* TiCo<sub>2</sub>Al (space group P4/mmm): DFT (PBEsol) (remark: doubtful: it includes the strain energy of another functional's geometry) energy of formation -0.56 eV/atom; vs experimental value: TiCo2Al (Fm-3m): formation enthalpy -220 kJ/mol (powder, 298 K, high-temperature direct synthesis calorimetry)
* Mg3Zn3S4Se2 (space group R3), 1 + 1 superlattice: DFT (PBEsol) density 3.499 g/cm³, mean distance to the nearest neighbour 2.374 Å, lattice constant a 6.868 Å, lattice constant c 19.35 Å, mean distance from Zn to its 4 nearest neighbours 2.399 Å, mean distance from Mg to its 4 nearest neighbours 2.453 Å
* Sn<sub>2</sub>SeS<sub>3</sub> (space group C2): DFT-LDA (remark: doubtful) hole mass (harmonic mean over directions) 1.744 m_e
* Co2Ni2Si3Ge (space group Pm): DFT (PBE) energy of formation -0.45 eV/atom
* HfGeSi<sub>4</sub>C<sub>6</sub> (space group P3m1), 2/2 SL: DFT (PBEsol) hole mass (harmonic mean over directions) 0.640 m_e
* K2TaNbO6 (space group R3m): RPBE (remark: doubtful: it includes the strain energy of another functional's geometry) energy of formation -2.42 eV/atom
* WSSe, two-dimensional crystal: PBE+D3(BJ) (remark: doubtful) electron affinity 3.24 eV
* MoSeTe, sheet, two layers, turned 180°, Te over Mo: vdW-DF (remark: doubtful) electron affinity 5.40 eV
* MnFeCo<sub>4</sub>Ni<sub>2</sub> (space group P3m1), 1/1 SL: WC net moment 1.11 μB/atom
* HfZnCd (space group Imma), 1/1 SL: DFT (PBE) (remark: doubtful: the average over energy may be far from the value at the Fermi level itself, and can even change the other way) density of states within about 0.4 eV of the Fermi level 0.913 states/eV per atom
* Mo<sub>6</sub>IrPt (space group P-4m2), 2/2 SL: DFT (PBEsol) computed band gap 0.00 eV
* CrSe<sub>2</sub>, two-dimensional crystal, two monolayers stacked with a 180° twist, selenium above chromium: DFT-LDA net moment 0.71 μB/atom
* BiSb (space group P2<sub>1</sub>/m), 2/2 SL: DFT (PBE) mean distance from Bi to its 3 nearest neighbours 3.047 Å, mean distance from Sb to its 3 nearest neighbours 3.003 Å
* TaNbCN (space group Pmma), 1/1 SL: WC computed band gap 0.00 eV
* HfZrCN (space group Pm), 2/2 SL: PET-MAD-S 1.6 (machine-learned potential) shear modulus (Hill average) 160.0 GPa, Young's modulus (Hill average) 382.9 GPa, Poisson's ratio (Hill average) 0.197, longitudinal speed of sound in a polycrystal 6.530 km/s, transverse speed of sound in a polycrystal 4.013 km/s, elastic Debye temperature 570.3 K
* Sr<sub>2</sub>ZrTiO<sub>6</sub> (space group P4/mmm), 1/1 SL: r2SCAN meta-GGA (remark: doubtful) mean electron mass 0.73 m_e
* RbKNb2O6 (space group P4mm), 1 + 1 superlattice: MACE-MPA-0 (machine-learned potential) bulk modulus 42 GPa
* TaInSeS (space group Pmc2<sub>1</sub>), 2/2 SL: MACE-MPA-0 (machine-learned potential) shear modulus (Hill average) 20.77 GPa, Young's modulus (Hill average) 54.37 GPa, Poisson's ratio (Hill average) 0.309, longitudinal speed of sound in a polycrystal 3.205 km/s, transverse speed of sound in a polycrystal 1.685 km/s, elastic Debye temperature 197.0 K
* HfZrTi2N4 (space group Cm), 1 + 1 superlattice: r2SCAN+rVV10 density of states within about 0.4 eV of the Fermi level 0.387 states/eV per atom
* GaTe, two-dimensional crystal, two monolayers stacked with a 180° twist, tellurium above gallium: HSE06@PBE ionization energy 5.15 eV
* AlGaAsP (space group Pmm2), 4/4 SL: DFT (PBE) computed band gap 1.27 eV
* Cs<sub>2</sub>AgBi (space group Cmcm): PET-MAD-S 1.6 (machine-learned potential) energy of formation -0.43 eV/atom
* CsRbSe (space group P4/mmm), 2/2 SL: PET-OMat-S (machine-learned potential) bulk modulus 13 GPa
* Na2BiSbS3Te (space group Cm), 1 + 1 superlattice: MS2 hole mass (harmonic mean over directions) 0.664 m_e